At the r2SCAN+D4 level, a (10-1) slab of (BF3)(CF4)2(SeF4) in #1 shows an E_surf of 0.07 J m-2.
At the r2SCAN+rVV10 with the gap of HSE06, with independent particles level, Li4CuAgSb2 in P-4m2 shows a k_film(365 nm) of 2.59 and a real part of the film's complex refractive index at 365 nm of 4.14.
At the r²SCAN level, Mg2VN2F in P63/mmc shows a modulus of rigidity of 73 GPa and a Young's modulus E of 185 GPa.
At the r²SCAN level, CsCl-type iron monosilicide shows a B_0 of 271 GPa. When it is measured, the bulk modulus is 225 GPa (powder, experimental equation of state to 67 GPa).
According to HSE, La2InO2 in #139 has a calculated smallest direct band-gap energy E_g,dir of 0.18 eV.
At the r2SCAN+rVV10 level, K3TaSeS3 in #161 shows an energy relative to the most stable decomposition products of 11 meV atom⁻¹.
At the r²SCAN level, sodium tetrafluoroberyllate (Na2BeF4) in #40 shows a modulus of rigidity of 23 GPa and a Young's modulus E of 59 GPa.
According to G₀W₀@r2SCAN, Si3O6Se in #8 has a calculated E_g,dir − E_g (G0W0, no excitonic effects) of 0.00 eV.
According to r²SCAN, Ba4Pd3Si16As4 in #218 has a ΔE_f of -0.38 eV/atom.
According to GGA-PBEsol, molybdenum dioxide (MoO2) in #60 has a theoretical density of 6.64 g/cm3, an energy relative to the most stable decomposition products of 39 meV atom⁻¹ and a N(E_F) of 0.38 per eV per atom. Experimentally, MoO2 (distorted rutile, P21/c) has a density of 6.47 g/cm³.
At the r2SCAN with independent particles and HSE06's gap, at long wavelengths level, YTa2O5N in Pc (gap: HSE06, wavelength: 589, thickness: 500) shows an independent-particle refractive index in the long-wavelength limit of 2.25 and a static birefringence Δn (IPA) of 0.016.
According to HSE, GaRh3O6 in #146 has a calculated band gap E_g of 2.96 eV.
According to r2SCAN+U, Y4Cr2NbSbO14 in #17 has a ΔE_f of -3.18 eV/atom.
According to G₀W₀@r2SCAN, B2CN in #38 has a G0W0 electron inelastic mean free path at 5 eV of 1.3 nm, an inelastic lifetime τ of 2 eV holes in the G0W0 approximation of 1.8 fs and a G0W0 hole inelastic mean free path at 2 eV of 1.1 nm.
According to r²SCAN, Fe2IrAg4Au5 in P4/mmm has a modulus of rigidity of 41 GPa and a Young's modulus E of 112 GPa.
According to GGA-PBEsol, MgPtBe2 in #63 has a net magnetic moment μ of 0.00 μ_B/atom.
According to r²SCAN, a (010) slab of YTcRu in #63 has an E_surf of 2.00 J m-2.
At the r²SCAN level, Ba2AlTaO6 in Fm-3m shows a calculated band gap E_g of 4.14 eV.
At the r²SCAN level, NaLi2Al3(N3)3N3 in #31 shows a high-frequency dielectric constant ε_∞ (r2SCAN) of 3.20.
According to r²SCAN, Cs2Rb2KTlCd2Ga2Se8 in #4 has a net magnetic moment μ of 0.00 μ_B/atom.
At the strained cells' levels (r2SCAN, without spin-orbit coupling) level, CaSnTe2 in #129 (temperature: 300, bands: hse06, carriers: holes, doping: 19) shows a hole deformation potential Ξ_h of 3.3 eV.
According to r2SCAN+U, TaVO4 in #25 has a theoretical density of 7.36 g/cm3 and an energy relative to the most stable decomposition products of 18 meV atom⁻¹.
At the r2SCAN's bands fitted to HSE06's (with spin-orbit coupling) level, lead sulfide (PbS) in #63 (temperature: 300, bands: hse06, doping: 19) shows a HSE06+SOC band gap of the bands used (negative for band overlap) of 1.22 eV.
According to r2SCAN+rVV10, a (11-20) slab of KAl3SnP4 in #156 has an E_surf of 0.92 J m-2.
At the HSE level, K11Bi5O12 in #1 shows a calculated band gap E_g of 1.70 eV.
At the r²SCAN level, LiFe3AlSi3N8 in #81 (remark: the magnetic order is undecided) shows a largest atomic magnetic moment of 3.27 μ_B, a net magnetization of 0.28 T, a magnitude of the spin polarization at the Fermi level of 100 % and a ferromagnetic stabilization energy relative to the lowest competing magnetic order of -396 meV per magnetic atom.
At the r2SCAN+U level, YFeO3 in R3c shows a largest atomic magnetic moment of 3.91 μ_B, a net magnetization of 0.00 T and a ferromagnetic stabilization energy relative to the lowest competing magnetic order of -205 meV per magnetic atom. In experiments on YFeO3 (Pnma), the saturation magnetisation is 0.0105 T (orthoferrite, weak net moment).
According to r2SCAN, from the Fermi surface, Pt3Si4 in #62 has an average plasma frequency of 3.45 eV.
According to r²SCAN, V4O5 in #87 has a calculated smallest direct band-gap energy E_g,dir of 0.50 eV.
At the r²SCAN level, TaNb2Sn in #123 shows a net magnetic moment μ of 0.00 μ_B/atom.
At the r2SCAN+U level, MgNi2O4 in #10 shows an atomic volume of 10.0 Å³ per atom.
According to r2SCAN+D4, Sb2TeSe2 in #62 has a ΔE_f of -0.22 eV/atom.